Q: What does optB86b-vdW give for silicon carbide in R-3m?
A: The computed energy gap is 0.0 eV.
Experimentally, SiC (6H, P63mc) has a band gap of 3.02 eV.

Task: estimate the GGA-PBE result for TaWCSi in R3m (biaxial ε∥ = -1%, (0001) plane).
Answer: computed energy gap 0.0 eV

Task: estimate the DFT-LDA result for lithium hexafluoroaurate in R-3 (biaxial ε∥ = -1.6%, (0001) plane).
Answer: computed energy gap 2.1 eV

Q: What does GGA-PBEsol give for RbLaS2 in R-3m (biaxial ε∥ = -1.2%, (10-10) plane)?
A: The computed energy gap is 2.5 eV.
Experiment gives RbLaS2 (R-3m) a band gap of 3.84 eV (doped, band edge in photoluminescence excitation).

Q: What does rev-vdW-DF2 give for α-AuO2F6 (uniaxial [100] strain of -3%)?
A: The computed energy gap is 0.0 eV.

Q: What does PBEsol+D3 give for hcp Au in P63/mmc (+1% biaxial strain in the (11-20) plane)?
A: The computed energy gap is 0.0 eV.
Experiment gives unstrained Au (phase not stated) a band gap of 0 eV (a metal, no gap).

Q: What does GW (G0W0@PBEsol) give for rock-salt SrSe in Fm-3m?
A: The computed energy gap is 3.5 eV.
When it is measured, the band gap is 3.81 eV (NaCl structure, 2 K, indirect, X-Gamma).

Q: What does WC give for Mn3HgSeSTe2 in P3m1?
A: The computed energy gap is 0.0 eV.